First-principles data

- orthorhombic Cu1 Ni2 Sn1 (#40), at 4 GPa: PBEsol cell volume per atom 13 Å3/atom [lab value: Cu1 Ni2 Sn1 (Fm-3m) at ambient pressure: volume 13.05 Å³/atom (diffraction)]
- hexagonal Te2 Zr1 (#186): GAM near-Fermi-level density of states (DOS, window half-width ≈ 0.2 eV) 0.343 states/eV per atom